First-principles data

crystal	space group	case	lab value	method	remark	result
In2Ga2PAs3	P1	Sn substituting for In (site 1 of 4), 1 in 8	-	hybrid DFT (HSE06)	-	calculated largest gap near E_F 0.660 eV; calculated highest occupied to lowest unoccupied eigenvalue gap 0.000 eV
CdSb2O6	P-31m	Mo substituting for Sb, 1 in 6	CdSb2O6 (P-31m): optical gap 3.48 eV (at an unstated temperature, from a diffuse-reflectance Tauc plot, on a powder)	revTPSS	-	calculated largest gap near E_F 1.891 eV; calculated highest occupied to lowest unoccupied eigenvalue gap 0.000 eV
orthorhombic KNaPdSe₂	Cmc2₁	-	-	r²SCAN+rVV10	-	calculated largest gap near E_F 1.110 eV; calculated highest occupied to lowest unoccupied eigenvalue gap 1.110 eV
NaTl2BiI6	R3	Pb substituting for Tl (site 1 of 2), 12.5% Pb	-	AM05	-	calculated largest gap near E_F 2.224 eV; calculated highest occupied to lowest unoccupied eigenvalue gap 0.000 eV
GeC	P63/mmc	-	-	evGW0@PBEsol	-	calculated largest gap near E_F 0.356 eV; calculated highest occupied to lowest unoccupied eigenvalue gap 0.356 eV
monoclinic Hg₂Zn₄STe₅	Cm	-	-	DFT (r2SCAN)	-	calculated largest gap near E_F 0.623 eV; calculated highest occupied to lowest unoccupied eigenvalue gap 0.623 eV
2H-cuprous aluminate	P6₃/mmc	copper-site palladium, 1 in every 8 substituted	-	DFT (r2SCAN)	-	calculated largest gap near E_F 1.217 eV; calculated highest occupied to lowest unoccupied eigenvalue gap 0.145 eV
M-type GdTaO4	C2/c	Re substituting for Ta, 12.5% Re	-	DFT (r2SCAN)	-	calculated largest gap near E_F 2.057 eV; calculated highest occupied to lowest unoccupied eigenvalue gap 1.339 eV
Ca3TeO6	P21/c	Cd substituting for Ca (6-fold site), 1 in 12	-	HISS	-	calculated largest gap near E_F 6.149 eV; calculated highest occupied to lowest unoccupied eigenvalue gap 6.149 eV
orthorhombic InAlP₂	Pmm2	neutral copper in an interstitial position, supercell of 24 atoms	In0.5Al0.5P (zincblende random alloy, F-43m): smallest direct gap 2.6 eV (film, low-temperature optical absorption)	hybrid DFT (HSE06)	-	calculated largest gap near E_F 1.496 eV; calculated highest occupied to lowest unoccupied eigenvalue gap 0.000 eV
monoclinic Cu₂CdSnS₃Se	Cm	tin-site antimony, 1 in every 4 substituted	-	hybrid DFT (HSE06)	-	calculated largest gap near E_F 0.410 eV; calculated highest occupied to lowest unoccupied eigenvalue gap 0.000 eV
alpha-TeVO₄	P2₁/c	vanadium-site indium, 1 in every 8 substituted	-	r²SCANh	-	calculated largest gap near E_F 2.097 eV; calculated highest occupied to lowest unoccupied eigenvalue gap 2.097 eV; total spin magnetic moment of the cell 6 μ_B; largest on-site spin moment 0.818 μ_B
monoclinic FrAg₂CuSe₂	C2/m	silver-site calcium, 1 in every 8 substituted	-	DD-r²SCANH	-	calculated largest gap near E_F 1.943 eV; total spin magnetic moment of the cell 1 μ_B; largest on-site spin moment 0.085 μ_B
monoclinic Pb₄Sn₃S₇	Cm	sulfur-site arsenic (site 2 of 7), 1 in every 21 substituted	-	hybrid DFT (HSE06)	-	calculated largest gap near E_F 0.261 eV; calculated highest occupied to lowest unoccupied eigenvalue gap 0.000 eV
rhombohedral KNa₂AsI₆	R3	arsenic-site germanium, 1 in every 4 substituted	-	DFT (PBEsol)	-	calculated largest gap near E_F 2.064 eV; calculated highest occupied to lowest unoccupied eigenvalue gap 0.118 eV
CsC2N5	C2/c	Ge substituting for C (3-fold site), 25% Ge	-	ωB97X	-	calculated largest gap near E_F 8.040 eV; calculated highest occupied to lowest unoccupied eigenvalue gap 8.040 eV
monoclinic Hg₂Zn₃Te₅	Cm	neutral mercury on the tellurium site (site 3 of 5), supercell of 30 atoms	-	hybrid DFT (HSE06)	doubtful	calculated largest gap near E_F 0.560 eV
MgAl2O4	Cmcm	-	-	Hartree-Fock	-	calculated largest gap near E_F 16.92 eV; calculated highest occupied to lowest unoccupied eigenvalue gap 16.92 eV
monoclinic SnGe₆S₃Te₄	Cm	neutral sulfur vacancy defect (next to 3 Ge), supercell of 28 atoms	-	TM	-	calculated largest gap near E_F 0.259 eV; calculated highest occupied to lowest unoccupied eigenvalue gap 0.259 eV
orthorhombic calcium titanate	-	oxygen-site phosphorus (5-fold site), 1 in every 24 substituted	undoped CaTiO3 (orthorhombic perovskite, Pnma): band gap 3.5 eV	hybrid DFT (HSE06)	-	calculated largest gap near E_F 1.439 eV; calculated highest occupied to lowest unoccupied eigenvalue gap 1.439 eV; total spin magnetic moment of the cell 1 μ_B; largest on-site spin moment 0.441 μ_B
Ga₆Se₅S	-	two-dimensional (2D) nanosheet	-	DFT (LDA)	-	calculated largest gap near E_F 1.847 eV; calculated highest occupied to lowest unoccupied eigenvalue gap 1.847 eV
rhombohedral CdCoC₂O₆	R3̄	oxygen-site nitrogen, 1 in every 24 substituted	-	hybrid DFT (HSE06)	doubtful	calculated largest gap near E_F 2.712 eV
wurtzite-kesterite copper zinc silicon sulfide	-	sulfur-site bromine (site 2 of 4), 1 in every 16 substituted	undoped Cu2ZnSiS4 (orthorhombic wurtz-stannite, Pmn21): optical gap 3.25 eV (optical band edge)	r²SCANh	-	calculated largest gap near E_F 1.407 eV; calculated highest occupied to lowest unoccupied eigenvalue gap 1.407 eV; total spin magnetic moment of the cell 1 μ_B; largest on-site spin moment 0.283 μ_B
monoclinic La₄LuScO₉	Cm	oxygen-site nitrogen (site 1 of 9), 1 in every 18 substituted	-	DFT (r2SCAN)	doubtful	calculated largest gap near E_F 1.882 eV
Na2MnGeO4	Pc	neutral Mn vacancy, 32-atom cell	-	DD-RSH-CAM	doubtful	calculated largest gap near E_F 4.851 eV
tetragonal BeHgS₂	P4̄m2	-	-	hybrid DFT (HSE06)	-	calculated largest gap near E_F 2.085 eV; calculated highest occupied to lowest unoccupied eigenvalue gap 2.085 eV
CdZn2STe2	P3m1	-	-	DFT (r2SCAN)	-	calculated largest gap near E_F 1.140 eV; calculated highest occupied to lowest unoccupied eigenvalue gap 1.140 eV
PbSnSTe	P1	Se substituting for Te (next to 2 Pb and 4 Sn), 1 in 8	-	B1WC	doubtful	calculated largest gap near E_F 0.528 eV; calculated highest occupied to lowest unoccupied eigenvalue gap 0.528 eV
tetragonal In₂GaAl₂N₅	I4̄m2	neutral nitrogen vacancy defect (next to 2 Al and 2 Ga), supercell of 50 atoms	-	hybrid DFT (HSE06)	-	calculated largest gap near E_F 1.947 eV; calculated highest occupied to lowest unoccupied eigenvalue gap 0.000 eV
rhombohedral YInSe₂	R3̄m	neutral hydrogen in an interstitial position, supercell of 28 atoms	-	DFT (PBEsol)	-	calculated largest gap near E_F 0.456 eV; calculated highest occupied to lowest unoccupied eigenvalue gap 0.000 eV
cubic LiCoC₄O₄	P4̄3m	carbon-site boron, 25% B doping	-	SCAN	-	calculated largest gap near E_F 2.138 eV; calculated highest occupied to lowest unoccupied eigenvalue gap 0.591 eV
rhombohedral HgZn₃S₃Se	R3m	neutral selenium on the sulfur site (site 5 of 6), supercell of 48 atoms	-	mBEEF	-	calculated largest gap near E_F 0.982 eV; calculated highest occupied to lowest unoccupied eigenvalue gap 0.982 eV